Calculated properties

| Crystal | Symmetry | System | Functional | Remark | Heat of formation [eV atom⁻¹] | lab value |
|---|---|---|---|---|---|---|
| α-SnO | P4/nmm, tetragonal | free-standing 2D crystal, 1-layer | DFT-LDA | - | -1.40 | - |
| cubic PtRbCsI₆ | F4̄3m, cubic | - | DFT-LDA | - | -1.18 | - |
| monoclinic PbSn₃Pd₈Ge₄ | Cm, monoclinic | - | DFT-LDA | - | -0.50 | - |
| orthorhombic In₂ZnTe₂Se₂ | Fmm2, orthorhombic | - | PBE+D3(BJ) | - | -0.41 | - |
| orthorhombic SnCs₂I₃Cl₃ | Fmm2, orthorhombic | - | GGA-PBE | - | -1.29 | - |
| cubic ZrB₁₂ | Fm3̄m, cubic | - | GGA-PBE | doubtful: it includes the strain energy of another functional's geometry | -0.22 | - |
| PtSi4 | P4/nbm | - | PET-OMat-S (machine-learned potential) | - | -0.14 | - |
| YIn3Al4O12 | R3 | - | GGA-PBEsol | - | -2.55 | - |
| LiBi7SbInTe14 | Pm | - | PBE+D3 | doubtful: it includes the strain energy of another functional's geometry | -0.28 | - |
| monoclinic Ni₂FeB₃ | C2/m, monoclinic | - | r²SCAN | doubtful: it includes the strain energy of another functional's geometry | -0.23 | - |
| monoclinic Hf₅Sr | P2/m, monoclinic | - | r²SCAN | - | 0.40 | - |
| orthorhombic GeSc₂Se₂Te₂ | Imm2, orthorhombic | - | GGA-PBE | - | -0.97 | - |
| cubic Ni₆FeMn | Fm3̄m, cubic | - | PET-OMat-S (machine-learned potential) | - | -0.11 | - |
| chalcopyrite GaCuSe₂ | - | - | PET-OMAD-S (machine-learned potential) | - | -0.45 | formation enthalpy = -316.6 kJ/mol |
| monoclinic NaSbTeSe | P2/m, monoclinic | - | MACE-MPA-0+D3(BJ) (machine-learned potential) | - | -0.56 | - |
| cubic PtRbCsCl₆ | F4̄3m, cubic | - | GGA-PBEsol | - | -1.32 | - |
| hexagonal AgCo | P6̄m2, hexagonal | - | GGA-PBEsol | - | 0.47 | - |
| orthorhombic MoCr₂Si | Ama2, orthorhombic | - | DFT-LDA | doubtful: it includes the strain energy of another functional's geometry | -0.28 | - |
| orthorhombic KRbS₃ | Cmc2₁, orthorhombic | - | r²SCAN | - | -0.98 | - |
| hexagonal AlTi | P6̄m2, hexagonal | - | GGA-PBE | doubtful: it includes the strain energy of another functional's geometry | -0.25 | AlTi (P4/mmm): formation enthalpy = -73 kJ/mol |
| TlInS2-III | P63/mmc | - | PET-OMAD-S (machine-learned potential) | - | -0.55 | - |
| Ta3ZrNb2N3 | Cm | - | GGA-PBE | doubtful: it includes the strain energy of another functional's geometry | -1.00 | - |
| trigonal ordered Si₀.₅Ge₀.₅ | P3m1, trigonal | - | rev-vdW-DF2 | doubtful: it includes the strain energy of another functional's geometry | 0.03 | - |
| orthorhombic PtSi | - | - | RPBE | doubtful: it includes the strain energy of another functional's geometry | -0.60 | formation enthalpy = -120 kJ/mol (298.15 K) |
| orthorhombic NiCo₂Si₆ | Immm, orthorhombic | - | GGA-PBEsol | - | -0.57 | - |
| tetragonal Ni₉PtFeMn | P4mm, tetragonal | - | MACE-MPA-0 (machine-learned potential) | - | -0.09 | - |
| trigonal TiHf₂C₃ | P3̄m1, trigonal | - | GGA-PBEsol | - | -0.93 | - |
| Mg2Zn2SeTe3 | Pmm2 | - | PET-OMAD-S+D3(BJ) (machine-learned potential) | - | -0.59 | - |
| phenacite-type Ge₃N₄ | - | - | PET-MAD-S 1.6 (machine-learned potential) | - | -0.19 | Ge3N4 (phase not stated): formation enthalpy = -15.7 kcal/mol (298 K) |
| monoclinic BiSbSeTe₂ | Pm, monoclinic | free-standing 2D crystal, 1-layer | rev-vdW-DF2 | - | -0.16 | - |
| triclinic Pt₄Pd₂La₉ | P1, triclinic | - | SevenNet-l3i5 (machine-learned potential) | - | -0.89 | - |
| monoclinic AlGaIn₂Sb₃As | Cm, monoclinic | - | vdW-DF-C09 | - | -0.09 | - |